Calculated properties

At the PBE level, Ga$_{5}$As$_{3}$Sb$_{2}$ [R3m] ((0001) plane strained biaxially by +1%) shows a ΔE vs. the undeformed cell of 1.718 meV/atom and an average in-plane stress (tensile positive) of 1.121 GPa.
According to vdW-DF-cx, Zr$_{5}$Al$_{2}$C$_{3}$ [R$\bar{3}$m] has a D(E) averaged from about 0.2 eV below to about 0.2 eV above E$_{F}$ of 0.299 states/eV per atom.
At the r²SCAN+D3(BJ) level, Li$_{2}$CuClBr$_{2}$ [P3m1] (remark: doubtful: it includes the strain energy of another functional's geometry) shows a ΔE$_{f}$ of -1.42 eV/atom.
According to BLYP, HfSi$_{2}$O$_{6}$ [C222] (remark: doubtful) has a reciprocal of the direction-averaged inverse hole effective mass of 2.012 m0.
In the lab, CdS (P63mc) shows a formation enthalpy of -161.9 kJ/mol, or -0.839 eV/atom (greenockite, 298.15 K). At the r²SCAN+D3(BJ) level, greenockite (cadmium monosulfide) shows a ΔE$_{f}$ of -0.85 eV/atom.
At the PBEsol level, TiVCd [I4mm] shows a D(E) averaged from about 0.2 eV below to about 0.2 eV above E$_{F}$ of 1.026 states/eV per atom and a mean magnitude of the group velocity on the Fermi surface of 2.493 10⁵ m/s.
According to PET-OMat-S+D3(BJ) (machine-learned potential), Sc$_{2}$BiAlO$_{6}$ [R3] has a volume per atom of 12.0 Å^3/atom.
At the AM05 level, Ti$_{3}$Mo$_{3}$Al$_{2}$C$_{4}$ [P$\bar{3}$m1] (remark: doubtful: the average over energy may be far from the value at the Fermi level itself, and can even change the other way) shows a D(E) averaged from about 0.4 eV below to about 0.4 eV above E$_{F}$ of 0.450 states/eV per atom.
According to PBE, Pb$_{2}$SnTiO$_{6}$ [Amm2] (remark: doubtful) has a reciprocal of the direction-averaged inverse hole effective mass of 0.720 m0.
According to PBE, ZnSiAsSb [R3m] ((0001) plane strained biaxially by -0.5%) has an out-of-plane strain ε$_{⊥}$ for the (0001) orientation of 0.302 %.
According to revTPSS, Cs$_{3}$NbO$_{8}$ [I$\bar{4}$2m] has a calculated minimum direct band gap of 3.017 eV.
Experimentally, unstrained AlAs (F-43m) has a volume of 22.67 Å³/atom (diffraction). According to PBEsol, wurtzite aluminium arsenide (-3.6% [11$\bar{2}$0] uniaxial strain) has a volume per atom of 22.5 Å^3/atom.
At the r2SCAN level, NaCuMnO$_{2}$ [Pnma] shows a maximum local spin moment of 3.940 μ_B.
At the PBE level, RhPtO$_{4}$ [Pmmm] shows a D(E) averaged from about 0.4 eV below to about 0.4 eV above E$_{F}$ of 0.575 states/eV per atom.
At the TPSS level, Y$_{3}$Ni$_{13}$B$_{2}$ [P6/mmm] shows a D(E) averaged from about 0.4 eV below to about 0.4 eV above E$_{F}$ of 0.760 states/eV per atom, a degree of spin polarisation around E$_{F}$ of -16.46 % and a maximum local spin moment of 0.269 μ_B.
According to HSE03, YInSc$_{8}$Ga$_{2}$N$_{12}$ [C2/m] has a calculated minimum direct band gap of 1.400 eV.